formula, symmetry, system, functional, remark, computed energy gap [eV], measured
hafnium monosulfide, "I4₁md, #109", -, revM11, doubtful, 3.87, -
CoCuAl₁₂, "R3̄, #148", -, TM, -, 0.00, -
ordered In₀.₂₅Al₀.₇₅Te, "P6₃mc, #186", -, rev-vdW-DF2, -, 0.72, -
CaCu₄P₂, "Cmmm, #65", -, GGA-PBEsol, -, 0.00, -
rock salt yttrium(III) nitride, "Fm3̄m, #225", -1.5% biaxial strain in the (111) plane, HSE, -, 1.00, unstrained YN (Fm-3m): band gap 1.5 eV
RbKP6, P4/nbm, -, HSE, -, 1.91, -
Pd₄Ag₅, "Immm, #71", +1.5% biaxial strain in the (100) plane, HSE, -, 0.00, -
InGe, F-43m, -, AM05, -, 0.00, -
CaFeAgSi₂, "I4̄m2, #119", -, OFR2, not the ground state, 0.00, -
SrTaBr7, P21/m, -, r2SCAN0, "doubtful: the cells may differ in a second way, such as a distortion that only some of them made, so their differences needn't come from the stated change", 3.06, -
tantalum monophosphide, "I4₁md, #109", +1.6% uniaxial strain along [110], OFR2, -, 0.00, "unstrained TaP (I41md): band gap 0 eV (metallic, no gap)"
C34H16, P21/c, -0.75% biaxial strain in the (001) plane, r2SCAN+D3(BJ), -, 1.47, -
NaCrTe₂, "R3̄m, #166", -, HSE, -, 0.24, -
C18H12, C2/c, at 1.5 GPa, HSE06+D3, -, 3.03, "C18H12 (C2/c) at ambient pressure: optical gap 3.3 eV (20 K, transmission EELS)"
NbCo₂, "P6₃/mmc, #194", -, MS0, -, 0.00, "NbCo2 (MgCu2 type, Fd-3m): band gap 0 eV (a metal, no gap)"
InYAl₂N₄, "P3m1, #156", -, HSE03, -, 2.21, -
Sc₅Ni₄Ga, "P4/mmm, #123", -, vdW-DF2, -, 0.00, -
Sn₂CrTe₆, "C2/m, #12", -, HSE, -, 0.00, -
magnesium metaborate, "I4/m, #87", -, LMBJ, -, 8.95, -
ScFeSb, "P6₃mc, #186", no spin, GGA-PBEsol, -, 0.00, -
Ti2CrIr2CuGa2, P-4m2, -, PBEsol+DMFT, -, 0.00, -
anhydrous magnesium chloride, "Fm3̄m, #225", -, HSE, -, 4.60, MgCl2 (R-3m): band gap 9.2 eV
YScNb₃C₄, "Cm, #8", -2.4% biaxial strain in the (001) plane, HISS, -, 0.00, -
C4Cl3CoO4Si, R3, +0.75% uniaxial strain along [11-20], r2SCAN+rVV10, -, 4.11, -
CoFe8Pt3, P2/m, -, HSEsol, -, 0.00, -
Ir₇Sn, "Fm3̄m, #225", +1.6% uniaxial strain along [110], HSE, -, 0.00, -
SbBSe, R-3m, +3% biaxial strain in the (0001) plane, HSE, -, 0.00, -
Ba₃Zn₂Sn₄, "C2/m, #12", +1% biaxial strain in the (001) plane, optB88-vdW, -, 0.00, -
Au₂NiSn, "R3m, #160", -, PBEsol+SOC, -, 0.00, -
InPSTe₂, "Imm2, #44", -, r²SCAN, -, 0.00, -
platinum disulphide, "P6₃mc, #186", -, HSE, -, 1.55, PtS2 (P-3m1): band gap 0.95 eV (layer-type structure)
BaCo₆As₂, "P4/mmm, #123", +2.4% biaxial strain in the (001) plane, MGGAC, -, 0.00, -